Q: What does HSE06 give for Ge$_{8}$H$_{26}$Al$_{2}$N$_{4}$ (P$\bar{1}$, no. 2)?
A: The theoretical smallest valence-to-conduction band gap at the same k-point is 4.712 eV and the directional harmonic mean hole mass ⟨1/m$_{h}$*⟩⁻¹ is 2.474 mₑ.

Task: estimate the r²SCAN result for Na2GeI4 (I4/mmm).
Answer: theoretical smallest valence-to-conduction band gap at the same k-point 1.007 eV

Q: What does DD-r2SCANH give for elpasolite GaKCs$_{2}$F$_{6}$?
A: The theoretical smallest valence-to-conduction band gap at the same k-point is 11.92 eV.

Task: estimate the HSE06 result for Cd$_{2}$MgSSe$_{2}$ (Cm, no. 8).
Answer: theoretical smallest valence-to-conduction band gap at the same k-point 2.277 eV, directional harmonic mean hole mass ⟨1/m$_{h}$*⟩⁻¹ 0.430 mₑ, Hill shear modulus 17.61 GPa, E$_{Hill}$ 47.52 GPa, ν$_{H}$ 0.349 and polycrystalline longitudinal sound velocity 4.099 km s⁻¹

Measurements on Au3La3Sb4 (I-43d) find a smallest direct gap of 0.7 eV (polycrystal, optical reflectivity).
Q: What does evGW@r2SCAN give for Au$_{3}$La$_{3}$Sb$_{4}$ (I$\bar{4}$3d, no. 220)?
A: The theoretical smallest valence-to-conduction band gap at the same k-point is 1.141 eV.

Task: estimate the HSE06 result for CsS$_{3}$I (R3m, no. 160).
Answer: theoretical smallest valence-to-conduction band gap at the same k-point 2.526 eV

Q: What does GGA-PBEsol give for Al$_{4}$CdSbAs$_{3}$Se (Pm, no. 6) (biaxially strained by +1.5% in the (100) plane)?
A: The theoretical smallest valence-to-conduction band gap at the same k-point is 0.711 eV.

Q: What does DD-PBE0 give for C$_{10}$H$_{6}$O$_{6}$ (C2/c, no. 15)?
A: The theoretical smallest valence-to-conduction band gap at the same k-point is 4.950 eV.

Task: estimate the HSE06 result for MgSi$_{2}$O$_{5}$ (Cmcm, no. 63).
Answer: theoretical smallest valence-to-conduction band gap at the same k-point 6.852 eV

Task: estimate the PBE0@PBE result for GaAl2PAs2 (Imm2) (-3% biaxial strain in the (100) plane).
Answer: theoretical smallest valence-to-conduction band gap at the same k-point 2.853 eV

Measurements on MgGeO3 (Pbca) find an optical gap of 5.68 eV (polycrystal, 295 K, diffuse reflectance).
Task: estimate the HSE06 result for ilmenite-type MgGeO3 (R-3).
Answer: theoretical smallest valence-to-conduction band gap at the same k-point 6.158 eV and directional harmonic mean hole mass ⟨1/m$_{h}$*⟩⁻¹ 1.689 mₑ

Q: What does evGW@r2SCAN give for C$_{2}$N$_{2}$Se$_{3}$ (Pnma, no. 62)?
A: The theoretical smallest valence-to-conduction band gap at the same k-point is 4.584 eV.

Q: What does r2SCAN+D3(BJ) give for C$_{8}$H$_{10}$BrNO (P$\bar{1}$, no. 2)?
A: The theoretical smallest valence-to-conduction band gap at the same k-point is 2.884 eV.

Q: What does BEEF-vdW give for C$_{13}$H$_{17}$I$_{2}$N$_{5}$O$_{2}$Pt (P$\bar{1}$, no. 2)?
A: The theoretical smallest valence-to-conduction band gap at the same k-point is 1.840 eV.

Q: What does GW (G₀W₀@HSE06) give for C7H5P (Pc)?
A: The theoretical smallest valence-to-conduction band gap at the same k-point is 5.801 eV.

Q: What does HSE12 give for Lu$_{2}$C$_{2}$N$_{4}$O (C2/c, no. 15) (biaxially strained by -1.5% in the (001) plane)?
A: The theoretical smallest valence-to-conduction band gap at the same k-point is 5.545 eV.

Task: estimate the LDA result for antimonyl iodide (SbOI) (P4/nmm, no. 129).
Answer: theoretical smallest valence-to-conduction band gap at the same k-point 1.429 eV

Task: estimate the TPSSh result for Ca5TaSb3O15 (P3m1).
Answer: theoretical smallest valence-to-conduction band gap at the same k-point 2.706 eV

Q: What does M11 give for Zn$_{4}$Mg$_{2}$Se$_{5}$Te (Cm, no. 8) (biaxially strained by -1% in the (100) plane)?
A: The theoretical smallest valence-to-conduction band gap at the same k-point is 7.132 eV.

Task: estimate the GGA-PBEsol result for GaLaN$_{2}$ (P3$_{1}$21, no. 152) (-3.6% uniaxial strain parallel to [0001]).
Answer: theoretical smallest valence-to-conduction band gap at the same k-point 2.807 eV

Q: What does LDA+SOC give for GaBr$_{2}$I (C2/m, no. 12)?
A: The theoretical smallest valence-to-conduction band gap at the same k-point is 2.160 eV.

In experiments on unstrained ZnO (P63mc), the band gap is 3.4 eV (298 K).
Q: What does HSE06 give for B1 zinc oxide (uniaxial ε_[111] = -1.5%, ε$_{⊥}$ = 0)?
A: The theoretical smallest valence-to-conduction band gap at the same k-point is 3.979 eV, the energy relative to the unstrained structure is 2.251 meV per atom and the tension-positive uniaxial stress is -4.912 GPa.

Task: estimate the LDA (VWN) result for PbBi2S4 (R-3m) (-3% biaxial strain in the (0001) plane).
Answer: theoretical smallest valence-to-conduction band gap at the same k-point 0.837 eV

Q: What does M06-SX give for TaI$_{3}$Br (C2/m, no. 12)?
A: The theoretical smallest valence-to-conduction band gap at the same k-point is 1.301 eV.